Simulation summary

SG4 run on MgZr2Zn (P4/mmm) finished: DOS within ~0.2 eV of EF = 0.901 states/eV per atom
GGA-PBEsol run on ZnInGaS₄ (I4̄), constrained to the ZnInGaSe₄ lattice finished: static k value = 10.2
rigid-ion Morse (force field) run on hexagonal Gd2O3 (P-3m1), -1.2% biaxial strain in the (10-10) plane finished: atomic volume = 14.9 A^3/atom; vs measured: unstrained Gd2O3 (Ia-3): volume = 15.70 Å³/atom (diffraction)
r2SCAN+D3(BJ)-ATM run on Hf2NbSe2Te4 (P3m1) finished: DOS within ~0.2 eV of EF = 0.367 states/eV per atom
HSE run on BaAl₂Ga₂ (I4/mmm), constrained to the BaAl₂Sn₂ lattice (remark: doubtful: it relaxed to a cell whose proportions differ from the given one's by over 8%) finished: DOS within ~0.2 eV of EF = 0.488 states/eV per atom
GGA-PBEsol run on yttrium niobate (YNbO₄) (F4̄3m) finished: softest optical mode frequency at q = 0 (negative if unstable) = 54.37 cm⁻¹, average ε∞ = 2.346, direction-averaged n(0) = 1.532, birefringence (ne − no) = 0.000
r²SCAN run on AgCuHgGeSe₄ (I4̄) finished: cell parameter a = 5.919 Å, c = 11.33 Å, density ρ = 6.361 g/cm^3, avg. NN distance rNN = 2.466 Å, smallest first-neighbour distance of silver = 2.626 Å, distance from Ag to its farthest first-shell neighbor = 2.626 Å
r2SCAN+D3(BJ)-ATM run on GaAlSb₂ (Pmm2) finished: E_f = -0.22 eV per atom
r²SCAN run on In₂Ga₂PAs₃ (P3m1), ε_[0001] = +3.6%, uniaxial (remark: without LO-TO splitting) finished: highest-frequency Γ mode without LO–TO splitting = 312 cm⁻¹
GFN1-xTB (tight binding) run on GeSi₅ (Imm2), P = 4 GPa finished: atomic volume = 21.4 A^3/atom
r²SCAN run on Zr3Sc3Ru2Rh4 (I4/mmm) finished: atomic volume = 17.0 A^3/atom
r²SCAN run on Mg₂AsN₃ (Cmc2₁) finished: density ρ = 3.828 g/cm^3, avg. NN distance rNN = 1.877 Å, cell parameter a = 9.928 Å, unit cell dimension b = 5.742 Å, c = 5.039 Å, mean bond length at the As site for 4-fold coordination = 1.808 Å
HSE run on Ba₂AuP (Fm3̄m) finished: theoretical energy gap = 1.00 eV
GGA-PBEsol run on InGaAlN₃ (P3m1), ε_[0001] = +1%, uniaxial finished: theoretical energy gap = 0.73 eV
GGA-PBEsol run on NaLiIn2O4 (I-4) finished: electron band mass = 0.31 m₀
M11 run on Rb₄HCl₃ (Cmmm), P = 8 GPa finished: theoretical lowest direct bandgap = 9.674 eV